According to HSE06+D3, ilmenite-type LiAsO3 (temperature: 300) has a HSE06 κph(300 K) along the crystallographic c axis from the Peierls–Boltzmann equation of 9.44 W/m·K.
At the HISS level, monoclinic Cu2GeTeS2 (Cc) shows a calculated electronic band gap at the HISS level of 0.77 eV and a calculated Eg^dir − Eg (HISS) of 0.00 eV.
According to r2SCANh, monoclinic AuBaO2 (C2/m) has a calculated Eg^dir of 2.70 eV, a density ρ of 8.48 g cm⁻³ and a ΔE vs. competing phases of 51 meV per atom.
According to r2SCAN, for the best-conducting or the mean polarisation, rhombohedral VTiC2 (R-3m) (remark: above a zero of ε1 at 1.18 eV that is too damped to count) has an energy ħω_pl of the lowest plasma resonance (highest-conductivity or mean polarisation) of 12.47 eV.
According to Boltzmann transport at a constant relaxation time (r2SCAN's bands fitted to HSE06's, with spin-orbit coupling), tetradymite (Bi2Te2S) (R-3m) (temperature: 600, bands: hse06) has an undoped Seebeck coefficient at 600 K of -90 μV/K.
At the r²SCAN level, orthorhombic Ti2AlO5 (Cmcm) shows a formation energy from the elements of -3.2 eV per atom.
At the Boltzmann equation in r2SCAN, with Nb's mass set to 7 level, LiNbO2 (P63/mmc) (temperature: 300, mass of: Nb, mass: 7.0) shows a relative coherence contribution to the lattice thermal conductivity at 300 K (BTE, r2SCAN, one element's mass changed) of 1.25 %, a four-phonon contribution to the total scattering rate of heat-carrying phonons at 300 K with one element's mass modified (BTE, r2SCAN) of 33.1 %, a mean free path above which phonons carry half of the heat at 300 K (Boltzmann transport equation, r²SCAN, altered mass for one element) of 14.0 nm, a κL along a at 300 K (BTE, r2SCAN, one element's mass modified) of 24.32 W/m·K, a phonon thermal conductivity along the b axis at T = 300 K from r²SCAN Boltzmann transport calculations with the mass of one atomic species modified of 24.32 W/m·K and a lattice thermal conductivity along the c axis at 300 K (BTE, r2SCAN, one element's mass modified) of 7.04 W/m·K.
At the r²SCAN level, hexagonal Li8GeO6 (P63cm) shows a volume per atom of 9 Å³/atom. When Li8GeO6 (P63cm) is measured, the volume is 9.37 Å³/atom (diffraction).
At the r2SCAN+U level, the (101) orthorhombic NiLi2F4 surface (Imma) (remark: may be polar) shows a surface energy of 1.0 J/m².
According to HSE, orthorhombic CaB4O7 (Pmn21) (temperature: 300) has a maximum directional lattice thermal conductivity κ_lat at T = 300 K (BTE with HSE06 force constants) of 10.40 W/m·K, an average isotopically pure lattice thermal conductivity at 300 K (BTE, HSE06) of 9.11 W/m·K, a 4-phonon scattering normalised by total scattering for heat-transporting modes at 300 K (phonon Boltzmann equation, HSE06 hybrid DFT) of 7.1 %, a MFP below which phonons contribute 50% of κ_lat at 300 K (HSE06, BTE) of 10.6 nm, an a-axis lattice thermal conductivity at 300 K (BTE, HSE06) of 5.83 W/m·K and a BTE-calculated LTC along the b axis at 300 K using HSE06 of 10.40 W/m·K.
At the HSE level, monoclinic PaLuSr2O6 (P21/c) shows an a-axis lattice thermal conductivity at 300 K (BTE, HSE06) of 3.63 W/m·K, a BTE-calculated LTC along the b axis at 300 K using HSE06 of 3.32 W/m·K, a HSE06 κph(300 K) along the crystallographic c axis from the Peierls–Boltzmann equation of 3.51 W/m·K, a MFP below which phonons contribute 50% of κ_lat at 300 K (HSE06, BTE) of 40.7 nm, an average isotopically pure lattice thermal conductivity at 300 K (BTE, HSE06) of 3.49 W/m·K and a 4-phonon scattering normalised by total scattering for heat-transporting modes at 300 K (phonon Boltzmann equation, HSE06 hybrid DFT) of 10.8 %.
At the r2SCANh level, delafossite NbCuN2 (remark: without LO-TO splitting) shows a highest phonon wavenumber at q = 0 (without LO–TO splitting) of 790 cm-1.